Computed values

Compound	Space group	expt.	Method	Result
Ac3Ga2CrO9	P-3m1	-	r²SCAN+U	closest Ga–O contact distance 1.97 Å; closest Cr–O contact distance 1.98 Å; closest Ac–O contact distance 2.78 Å
Cs2Rb2BeAs2	R-3m	-	r²SCAN+rVV10	hole eff. mass (ab plane) 2.1 mₑ; hole effective mass along [001] 1.3 mₑ
C14H15NO	P-1	-	r²SCAN+rVV10	mh* (2° from c) 2.4 mₑ; effective mass of holes at 5° to the b-axis 17 mₑ
triclinic C2H7K2NO13V2	No. 2	-	r²SCAN+U+rVV10 shifted to the HSE06 gap	RI at 589 nm (vibration direction 56° from b) 1.74; 589 nm index of refraction with vibration direction nearly normal to (001) 1.77; real part of the refractive index at 589 nm with the electric field 32° off the a axis 1.84
orthorhombic Ba1 Cu2 O10 Sr1 Y4	No. 26	-	r²SCAN	energy offset ΔE to the next same-spin valence band 0.00 eV
monoclinic Ba6 Cu2 N1	No. 14	-	r²SCAN	magnitude of the N quadrupole coupling constant 0.267 MHz; highest pure quadrupole resonance frequency of nitrogen 0.246 MHz
monoclinic caesium germanium iodide	No. 12	CsGeI3 (R3m): band gap = 1.6 eV, band gap = 1.51 eV (20 K, band-edge photoluminescence peak)	r²SCAN+rVV10	calculated smallest valence-to-conduction band separation at the same k-point 2.53 eV; calculated band gap with SOC 1.84 eV
rhombohedral Np1 S8 Ti4	No. 166	-	r²SCAN	formation energy from the elements -1.71 eV atom⁻¹
LaMg8Pd4	I4/mmm	-	r²SCAN	per-atom electron population of the occupied La(5d) states 2.9; centre of gravity of the occupied La 5d states with respect to the Fermi energy -1.62 eV; per-atom electron population of the occupied La(4f) states 0.1; centre of gravity of the occupied La 4f states with respect to the Fermi energy -1.77 eV; per-atom electron population of the occupied Pd(4d) states 9.6; centre of gravity of the occupied Pd 4d states with respect to the Fermi energy -3.09 eV
tetragonal Ac1 Bi1 O1 S2	No. 129	-	r²SCAN	energy above hull (E_hull) 0.0 meV per atom; cohesion energy 4.84 eV atom⁻¹; mass per unit volume 7.08 g/cc; E_form (SOC) -1.870 eV atom⁻¹
monoclinic Cd2 O6 Pt1 Pu1	No. 12	-	r²SCAN+U	unscreened plasma frequency 1.24 eV; root-mean-square Fermi velocity 2.04 ×10⁵ m/s; bulk resistivity × electron mean free path 69.1 ×10⁻¹⁶ Ω m²; lowest Drude plasma frequency 0.33 eV; maximum plasma frequency 1.55 eV; ρλ along the most favorable axis 41.1 ×10⁻¹⁶ Ω m²
tetragonal Ca1 Ge2 La1 Pd5	No. 123	-	r²SCAN	magnitude of the La quadrupole coupling constant 1.74 MHz; highest pure quadrupole resonance frequency of lanthanum 0.373 MHz; main component Vzz of the EFG tensor at Ge 5.34 ×10²¹ V/m²; (Vxx − Vyy)/Vzz at the Ge site 0.00; magnitude of the Ge quadrupole coupling constant 25.3 MHz; highest pure quadrupole resonance frequency of germanium 4.22 MHz